Task: estimate the HSE06 hybrid DFT result for an IrZn2Ge(0001) slab (P63/mmc, hexagonal) (16.4 Å thick).
Answer: theoretical band gap 0.00 eV

Task: estimate the DFT (PBEsol) result for ordered Hf0.6Ti0.4C (Immm, orthorhombic).
Answer: bulk modulus 256 GPa

Q: What does vdW-DF3-opt1 give for ZrRh3Zn2 (P-3m1, trigonal)?
A: The density of states within about 0.4 eV of the Fermi level is 0.377 states/eV per atom.

Q: What does r2SCAN-L give for YRh2NiSi2 (Imma, orthorhombic)?
A: The density of states within about 0.4 eV of the Fermi level is 0.404 states/eV per atom.

Task: estimate the DD-RSH-CAM result for a neutral missing oxygen atom (VO) (5-fold site) in murdochite-type Mg6MnO8 (supercell of 30 atoms).
Answer: theoretical widest gap near the Fermi level 2.398 eV, theoretical gap between filled and empty levels 2.398 eV, net spin moment of the cell 6 μB and largest spin moment on one atom 3.482 μB

Task: estimate the r2SCAN meta-GGA result for a neutral missing rhodium atom (VRh) (4-fold site) in Sc2Rh5AlB2 (P4/mbm, tetragonal) (supercell of 40 atoms).
Answer: theoretical gap between filled and empty levels 0.000 eV

Task: estimate the HSE06 hybrid DFT result for the (100) surface of Ag2SnSTe2 (Cmc21) (19.9 Å film).
Answer: mean distance to the nearest neighbour 2.600 Å, distance between the film's outermost nuclei 18.18 Å and shortest distance between two atoms 2.504 Å

Q: What does DFT (PBEsol) give for Mg8LaAg4 (I4/mmm, tetragonal)?
A: The density of states within about 0.4 eV of the Fermi level is 0.517 states/eV per atom.

Q: What does HSE06+D3(BJ) give for a sheet of InGa5Te4S2 (Cm, monoclinic) (1 ML)?
A: The theoretical band gap is 2.29 eV.

Task: estimate the r2SCAN meta-GGA result for a substitutional chlorine impurity at the sulfur site (ClS) (site 1 of 3) in wurtz-stannite Cu2CdSiS4 (1/16 substitution).
Answer: lattice constant a 7.815 Å, lattice constant b 6.460 Å, lattice constant c 6.244 Å, mean distance from the doped site to its 4 nearest neighbours 2.876 Å and change in volume per atom 3.088 %

Task: estimate the HSE06 hybrid DFT result for Au6Ag2Ge (Cmmm, orthorhombic).
Answer: theoretical band gap 0.00 eV

Q: What does HISS give for a (10-10) film of Ca2MgRh3 (thickness ≈ 10 Å, indices referred to the ordered cell, Ba substituted for the outermost Ca)?
A: The density of states within about 0.2 eV of the Fermi level is 0.469 states/eV per atom.

Task: estimate the HSE06 hybrid DFT result for IrGe (Pnma, orthorhombic).
Answer: theoretical band gap 0.00 eV
When IrGe (Pnma) is measured, the band gap is 0 eV (a metal, no gap).

Q: What does WC give for Ag2SiTe3 (Cmc21)?
A: The theoretical band gap is 0.47 eV.

Task: estimate the r2SCAN meta-GGA result for a neutral Ru-on-Pt antisite in Ru3Pt2 (I4/mmm) (25-atom cell).
Answer: density of states within about 0.4 eV of the Fermi level 0.995 states/eV per atom

Task: estimate the BEEF-vdW result for a substitutional strontium impurity at the yttrium site (SrY) (next to 7 Pd) in Y4Pd3Cu (Pmm2, orthorhombic) (1/16 substitution) (remark: doubtful: it includes the strain energy of another functional's geometry).
Answer: substitution energy 0.77 eV